Calculated properties

With HSE06, we obtain for GeSnSTe (space group P2/m) a calculated E_gap of 0.00 eV.

Calculations on ReSTe (space group P-6m2) with LDA yield a calculated E_gap of 0.00 eV.

With HSE06, we obtain for Al₈Cu₄Np (space group I4/mmm) a calculated E_gap of 0.00 eV.

Calculations on NiPd₂Si₄ (space group C2/m) (under uniaxial strain of +0.8% in the [100] direction) with r2SCAN yield a calculated E_gap of 0.00 eV.

Calculations on SiSn (space group P-3m1) (+2% strain along [11-20], no Poisson relaxation) with HSE06 (remark: doubtful) yield a calculated E_gap of 0.68 eV.

Calculations on Nb₂Zr₂C₃ (space group C2/m) with r2SCAN yield a calculated E_gap of 0.00 eV.

With HSE06, we obtain for HfZrPt12In2 (space group I4/mmm) (+4.5% biaxial strain in the (110) plane, other dimensions held) a calculated E_gap of 0.00 eV.

Calculations on TaBiO₄ (space group I4₁/amd) with HSE06 yield a calculated E_gap of 4.02 eV. Experimentally, TaBiO4 (phase not stated) has a band gap of 2.7 eV.

With WC, we obtain for Hg2Pb4SeTe5 (space group P3m1) (remark: doubtful: the gap is so narrow that the bands may be crossed or inverted) a calculated E_gap of 0.08 eV.

Calculations on Zr₂GeC (space group P6₃/mmc) (fixed Zr₂PbC cell) with HSE06 yield a calculated E_gap of 0.00 eV.

With B3LYP, we obtain for CsLaCdTe3 (space group Cmcm) (+1.5% uniaxial strain along [100]) a calculated E_gap of 2.86 eV.

With HSE06, we obtain for ZrGeO₄ (space group I4₁/amd) (fixed UGeO₄ cell) a calculated E_gap of 5.31 eV.

With vdW-DF-cx, we obtain for Zn₂Ag₂Cd₃P₄ (space group P-3m1) a calculated E_gap of 0.00 eV.

Calculations on CuTe₅ (space group Cmmm) with PBEsol yield a calculated E_gap of 0.00 eV.

With BLYP, we obtain for Cu₃SbSe₄ (space group Pc) a calculated E_gap of 0.00 eV. Experimentally, Cu3SbSe4 (I-42m) has a band gap of 0.31 eV (298 K).

Calculations on Cu₂RhTi (space group I4/mmm) (under uniaxial strain of -3% in the [100] direction) with r2SCAN-L yield a calculated E_gap of 0.00 eV.

With LDA, we obtain for Co₃Fe (space group P4/mmm) (fixed FeRu₃ cell) a calculated E_gap of 0.00 eV.

With B3PW91, we obtain for Al₃GaP₃As (space group Pm) a calculated E_gap of 2.45 eV.

Calculations on C₂H₅N₃O₃ (space group Cc) (pressurized to 1 GPa) with OFR2 yield a calculated E_gap of 3.12 eV.

Calculations on GaSe (space group Fm-3m) with PBEsol+D3(BJ) yield a calculated E_gap of 0.00 eV. In the lab, GaSe (phase not stated) shows a band gap of 2.02 eV.

Calculations on C₄H₁₁NO₂Se (space group Pmn2₁) (fixed C₄H₁₁NO₂S cell) with HSE06+D3 yield a calculated E_gap of 5.81 eV.

With PBEsol, we obtain for FeBaTeO₆ (space group P312) (remark: doubtful: the gap is so narrow that the bands may be crossed or inverted) a calculated E_gap of 0.09 eV.

Calculations on Cu₄PbSrO₆ (space group C2/m) (under uniaxial strain of -4.5% in the [100] direction) with r2SCAN yield a calculated E_gap of 0.00 eV.

Calculations on NbPbNO₂ (space group P4/mmm) (pressurized to 12 GPa) with WC yield a calculated E_gap of 0.00 eV.

Calculations on Ca2CdPBi (space group Cmc21) (-0.75% uniaxial strain along [100]) with LDA (remark: doubtful: the gap is so narrow that the bands may be crossed or inverted) yield a calculated E_gap of 0.11 eV.

Calculations on Cs2KAsF6 (space group Fm-3m) with HSE06 yield a calculated E_gap of 5.98 eV.

Calculations on GaBa₂Se₄ (space group P2₁/c) with HSE06 yield a calculated E_gap of 1.94 eV. Experimentally, it has a band gap of 1.63 eV (UV/vis/NIR diffuse reflectance).

With PBEsol+D3(BJ), we obtain for LiO (space group P63/mmc) (started as wurtzite) a calculated E_gap of 0.00 eV.

With HSE06@PBE, we obtain for In3GaP4 (space group Amm2) (+1.5% biaxial strain in the (001) plane) a calculated E_gap of 1.14 eV. Measurements on In0.75Ga0.25P (P63mc) find a band gap of 1.6 eV (nanostructure, 10 K, photoluminescence assigned to band-to-band emission).

With r2SCAN+SOC, we obtain for CsHI₂ (space group I4/mcm) (-1.5% strain along [100], no Poisson relaxation) a calculated E_gap of 3.86 eV.

Calculations on GaWP (space group C2) (biaxially strained by +4.5% in the (001) plane, cell otherwise fixed) with PBEsol (remark: doubtful: it relaxed to a cell whose proportions differ from the given one's by over 8%) yield a calculated E_gap of 0.00 eV.

With MS0, we obtain for Al₂TiLaO₆ (space group P-3m1) (fixed LaLuAl₂O₆ cell) a calculated E_gap of 0.00 eV.